Simulation summary

| crystal | symmetry | case | theory | remark | result | experiment |
|---|---|---|---|---|---|---|
| C<sub>6</sub>N<sub>12</sub>O<sub>16</sub> | P2<sub>1</sub>/c, No. 14 | - | DFT (LDA) | - | theoretical lowest direct bandgap 2.685 eV | - |
| FeP<sub>3</sub>O<sub>7</sub> | C222<sub>1</sub>, No. 20 | - | DFT-HSE06 | not the ground state; doubtful | theoretical bandgap energy 0.00 eV | - |
| CdHg<sub>2</sub>Zn<sub>2</sub>Se<sub>5</sub> | R3m, No. 160 | - | AM05 | - | theoretical bandgap energy 0.00 eV | - |
| PtGe<sub>4</sub> | P3<sub>1</sub>21, No. 152 | - | DFT-r2SCAN | - | density of states within about 0.4 eV of the Fermi energy 0.238 states/eV per atom; Voigt–Reuss–Hill shear modulus 59.56 GPa; isotropic Young's modulus in the Voigt–Reuss–Hill (VRH) scheme 149.9 GPa; elastic tensor component C<sub>11</sub> 181.2 GPa; elastic tensor component C<sub>12</sub> 72.07 GPa; elastic tensor component C<sub>13</sub> 59.61 GPa | - |
| Ga<sub>2</sub>Se<sub>2</sub>Te | I4<sub>1</sub>md, No. 109 | under biaxial strain of +0.5% in the (100) plane | MS-PBEl | - | CBM effective mass 0.19 m0 | - |
| Pt3PdCo4 | P4mm | no spin | DFT-PBEsol | - | volume 12.5 Å³ per atom | - |
| In<sub>4</sub>P<sub>2</sub>BiSb | Pmm2, No. 25 | - | PET-OMat-S (machine-learned potential) | - | Voigt–Reuss–Hill shear modulus 19.65 GPa; isotropic Young's modulus in the Voigt–Reuss–Hill (VRH) scheme 50.96 GPa; Poisson's ratio (Voigt–Reuss–Hill average) 0.297; longitudinal sound velocity v<sub>l</sub> (polycrystalline) 3.510 km s⁻¹; aggregate shear-wave velocity V<sub>S</sub> 1.888 km s⁻¹; θ<sub>D</sub> from the mean sound velocity 197.5 K | - |
| C<sub>6</sub>H<sub>4</sub>S<sub>4</sub> | P2<sub>1</sub>/c, No. 14 | pressure: 1.5 GPa | rVV10 | - | volume 12.6 Å³ per atom | C6H4S4 (P21/c) at ambient pressure: volume 13.96 Å³/atom (150 K, diffraction) |
| InGaZnO4 | R3m | +3% biaxial strain in the (11-20) plane | DFT-r2SCAN | - | total energy per atom referenced to zero strain 16.62 meV per atom; mean in-plane stress σ<sub>∥</sub> (positive = tensile) 7.793 GPa | - |
| Cs<sub>4</sub>MgCdSn<sub>2</sub> | C2/m, No. 12 | C2/m configuration, 33% heteroatomic pairs | DFT-PBEsol | - | ΔE<sub>f</sub> -0.20 eV atom⁻¹ | - |
| Ta<sub>2</sub>Ag<sub>9</sub>Ni | P4/mmm, No. 123 | constrained to the Ta<sub>2</sub>Pt<sub>9</sub>Ni lattice | DFT-r2SCAN | doubtful | net magnetic moment μ 0.32 μB/atom | - |
| LaYAl<sub>2</sub>O<sub>6</sub> | Imm2, No. 44 | pressure: 3 GPa | DFT-r2SCAN | - | volume 10.4 Å³ per atom | - |
| MgB2GeO6 | R-3 | - | DFT-HSE06 | - | CBM effective mass 1.02 m0 | - |
| C34H28N4 | C2/m | at 6 GPa | r2SCAN+D3(BJ)-ATM | - | volume 7.7 Å³ per atom | C34H28N4 (C2/m) at ambient pressure: volume 10.25 Å³/atom (296 K, diffraction) |
| Cd<sub>4</sub>SnS<sub>5</sub> | R-3m, No. 166 | - | DFT-PBEsol | - | density of states within about 0.2 eV of the Fermi energy 0.102 states/eV per atom | - |
| TlCu<sub>3</sub>Se<sub>2</sub> | C2/m, No. 12 | under biaxial strain of +3% in the (001) plane | r2SCAN+SOC | - | total energy per atom referenced to zero strain 6.480 meV per atom; mean in-plane stress σ<sub>∥</sub> (positive = tensile) 1.668 GPa | - |
| La<sub>2</sub>CuN<sub>3</sub> | Immm, No. 71 | - | DFT-HSE06 | - | maximum spin magnetic moment on a single atom 0.106 μ_B | - |
| double perovskite Sr2AlTaO6 | Fm-3m | +0.5% biaxial strain in the (110) plane | DFT-r2SCAN | - | crystal density 6.674 g/cm³; mean nearest-neighbour distance 2.091 Å; min. Al–1NN distance 1.915 Å; maximum first-shell bond length around aluminum 1.926 Å; strain component in the direction normal to (110) -0.294 % | - |
| Ni<sub>2</sub>Ru<sub>7</sub> | Immm, No. 71 | - | DFT (LDA) | doubtful: it includes the strain energy of another functional's geometry | ΔE<sub>f</sub> 0.14 eV atom⁻¹ | - |
| scandium phosphate | Cmcm, No. 63 | - | DFT-PBEsol | - | CBM effective mass 1.25 m0 | - |
| MgAl<sub>2</sub>GeO<sub>6</sub> | P-3m1, No. 164 | under biaxial strain of -1.6% in the (0001) plane | GW (G0W0@HSE06) | - | theoretical bandgap energy 3.76 eV | - |
| HfNiGe2 | Pmn21 | -3% biaxial strain in the (100) plane | PET-OMAD-S (machine-learned potential) | - | total energy per atom referenced to zero strain 13.34 meV per atom; mean in-plane stress σ<sub>∥</sub> (positive = tensile) -4.867 GPa | - |
| Ta<sub>2</sub>Ru<sub>2</sub>Al | P4/mbm, No. 127 | - | DFT-PBEsol | - | ΔE<sub>f</sub> -0.18 eV atom⁻¹ | - |
| lithium nitrate | R-3c, No. 167 | +1% [1-100] uniaxial strain | DFT-PBEsol | - | mean ε<sub>trans</sub> -0.217 % | - |
| Rb<sub>2</sub>LiPF<sub>6</sub> | Fm-3m, No. 225 | - | rVV10 | - | theoretical bandgap energy 4.04 eV | - |
| TiIr<sub>5</sub> | F-43m, No. 216 | constrained to the TiCo<sub>5</sub> lattice | PBEsol+DMFT | - | largest lasting magnetic moment of any d shell in the paramagnetic regime 0.076 μ_B; maximum short-time (τ = 0) d-shell moment 1.604 μ_B; quasiparticle mass enhancement 1.014 | - |
| MgTiN<sub>2</sub> | I4<sub>1</sub>/amd, No. 141 | - | DFT-PBEsol | - | ΔE<sub>f</sub> -1.46 eV atom⁻¹ | - |
| Rb<sub>2</sub>GeClBr<sub>5</sub> | I4mm, No. 107 | under biaxial strain of +2.4% in the (001) plane | DFT-HSE06 | doubtful | directionally averaged hole effective mass (harmonic mean) 1.377 m0 | - |
| PdCuSn<sub>4</sub> | P4/mmm, No. 123 | constrained to the PdAgSn<sub>4</sub> lattice | DFT-PBEsol | - | density of states within about 0.2 eV of the Fermi energy 0.379 states/eV per atom; Voigt–Reuss–Hill shear modulus 14.05 GPa; isotropic Young's modulus in the Voigt–Reuss–Hill (VRH) scheme 39.01 GPa; elastic tensor component C<sub>11</sub> 78.67 GPa; elastic tensor component C<sub>12</sub> 55.32 GPa; elastic tensor component C<sub>13</sub> 43.98 GPa | - |
| KBaHgSb | P42/mmc | - | DFT (LDA) | doubtful: it includes the strain energy of another functional's geometry | E − E(F-43m ordering) 16.26 meV per atom | - |
| HfV<sub>2</sub>SnS<sub>8</sub> | P2/m, No. 10 | AFM stacking of FM (001) layers | r2SCAN+D3(BJ) | - | net magnetic moment μ 0.00 μB/atom | - |
| V<sub>4</sub>Ru<sub>4</sub>Zn<sub>3</sub>Cu | I4mm, No. 107 | - | SevenNet-0 (machine-learned potential) | - | volume 13.2 Å³ per atom | - |